DFT results

TaCr2N (Cmmm) | DFT-PBEsol | near-Fermi-level density of states (DOS, window half-width ≈ 0.2 eV): 0.714 states/eV per atom | average Fermi velocity: 3.108 10⁵ m/s | Voigt–Reuss–Hill shear modulus: 97.35 GPa | Hill-averaged Young's modulus: 261.8 GPa | ν_VRH: 0.345 | polycrystalline longitudinal sound velocity: 6.145 km s⁻¹
TiNbMoAl (P4mm), +3.6% shear strain between [001] and [110] | DFT (LDA) | near-Fermi-level density of states (DOS, window half-width ≈ 0.2 eV): 0.472 states/eV per atom | average Fermi velocity: 3.042 10⁵ m/s | E_strain: 5.202 meV per atom | shear stress: 2.875 GPa
Au3SeF2 (Immm, No. 71) | DFT-r2SCAN | near-Fermi-level density of states (DOS, window half-width ≈ 0.2 eV): 0.207 states/eV per atom
TiNbMoRu (F-43m) | DFT-r2SCAN | near-Fermi-level density of states (DOS, window half-width ≈ 0.2 eV): 0.767 states/eV per atom | average Fermi velocity: 4.153 10⁵ m/s
V2PdSi2 (Immm, No. 71), on the lattice of Ti2PdSi2 | r²SCAN+SOC | near-Fermi-level density of states (DOS, window half-width ≈ 0.2 eV): 0.598 states/eV per atom
YRh2Sn (I4/mmm, No. 139), +1.5% shear strain between [110] and [001] | DFT-PBEsol | near-Fermi-level density of states (DOS, window half-width ≈ 0.2 eV): 0.377 states/eV per atom | average Fermi velocity: 5.559 10⁵ m/s | E_strain: 0.880 meV per atom | shear stress: 1.056 GPa
Sc3GeS2 (P-3m1, No. 164) | SG4 | near-Fermi-level density of states (DOS, window half-width ≈ 0.2 eV): 0.474 states/eV per atom
VCrNi8 (P4/m, No. 83), +2.4% biaxial strain in the (001) plane | DFT-HSE06 | near-Fermi-level density of states (DOS, window half-width ≈ 0.2 eV): 0.492 states/eV per atom | E_strain: 6.005 meV per atom | average in-plane stress (σ_xx + σ_yy)/2 (tensile > 0): 3.838 GPa
CuMoF6 (R-3, No. 148) | DFT-PBEsol | near-Fermi-level density of states (DOS, window half-width ≈ 0.2 eV): 0.757 states/eV per atom | spin polarization around the Fermi energy: 100 % | largest single-site spin moment (m_max): 0.808 μB
ScGeSe3 (Cmc21, No. 36), +1% biaxial strain in the (010) plane | DFT-r2SCAN | near-Fermi-level density of states (DOS, window half-width ≈ 0.2 eV): 0.239 states/eV per atom
KSe8 (I-4m2, No. 119) | MS-B86bl | near-Fermi-level density of states (DOS, window half-width ≈ 0.2 eV): 0.592 states/eV per atom
NdInOSe2 (P4/nmm), at 4.5 GPa | DFT-PBEsol | near-Fermi-level density of states (DOS, window half-width ≈ 0.2 eV): 1.247 states/eV per atom | spin polarization around the Fermi energy: 92.62 % | largest single-site spin moment (m_max): 2.786 μB
SnTaS3Se (P3m1, No. 156) | DFT (LDA) | near-Fermi-level density of states (DOS, window half-width ≈ 0.2 eV): 0.341 states/eV per atom
iron diboride (FeB2) (P6/mmm, No. 191) | rVV10 | near-Fermi-level density of states (DOS, window half-width ≈ 0.2 eV): 0.930 states/eV per atom | average Fermi velocity: 2.419 10⁵ m/s | spin polarization around the Fermi energy: -62.59 % | largest single-site spin moment (m_max): 0.662 μB
Hf2Pd3Ag (P4mm, No. 99) | DFT-HSE06 | near-Fermi-level density of states (DOS, window half-width ≈ 0.2 eV): 0.286 states/eV per atom
Ta6NiPt (Pm-3, No. 200) | M06-SX | near-Fermi-level density of states (DOS, window half-width ≈ 0.2 eV): 0.459 states/eV per atom
TaSi4GeC4 (Cm) | DFT-r2SCAN | near-Fermi-level density of states (DOS, window half-width ≈ 0.2 eV): 0.268 states/eV per atom
ordered W1.5Mo0.5Co (Fmm2, No. 42), on the lattice of Nb3MoCo2 | DFT-PBEsol | near-Fermi-level density of states (DOS, window half-width ≈ 0.2 eV): 0.959 states/eV per atom | polarization-averaged intraband plasma energy: 3.458 eV | ρ_0λ averaged over transport directions: 10.86 10⁻¹⁶ Ω m²
CdBiP (I212121, No. 24) | DFT-PBEsol | near-Fermi-level density of states (DOS, window half-width ≈ 0.2 eV): 0.038 states/eV per atom | Voigt–Reuss–Hill shear modulus: 17.81 GPa | Hill-averaged Young's modulus: 46.00 GPa | ν_VRH: 0.291 | polycrystalline longitudinal sound velocity: 2.862 km s⁻¹ | polycrystalline transverse sound velocity: 1.553 km s⁻¹
TiV2N (P4/nmm, No. 129) | DFT-r2SCAN | near-Fermi-level density of states (DOS, window half-width ≈ 0.2 eV): 0.741 states/eV per atom
Cu2GaPSe4 (I-42m), on the lattice of Cu2GaAsSe4 | DFT-PBEsol | near-Fermi-level density of states (DOS, window half-width ≈ 0.2 eV): 0.261 states/eV per atom
TiMoSSe3 (P3m1, No. 156), -0.8% biaxial strain in the (0001) plane | vdW-DF-cx | near-Fermi-level density of states (DOS, window half-width ≈ 0.2 eV): 0.294 states/eV per atom
TiMoS3Se (P3m1, No. 156) | r²SCAN+rVV10 | near-Fermi-level density of states (DOS, window half-width ≈ 0.2 eV): 0.351 states/eV per atom
antiperovskite tetracobalt nitride, +1.5% biaxial strain in the (111) plane | DFT-PBEsol | near-Fermi-level density of states (DOS, window half-width ≈ 0.2 eV): 1.331 states/eV per atom | spin polarization around the Fermi energy: -79.24 % | largest single-site spin moment (m_max): 1.936 μB | E_strain: 4.943 meV per atom | average in-plane stress (σ_xx + σ_yy)/2 (tensile > 0): 5.224 GPa [measured: Co4N (Pm-3m): ordered moment = 1.75 μB (film, for Co, 17 K, polarised neutron reflectivity at 0.5 T)]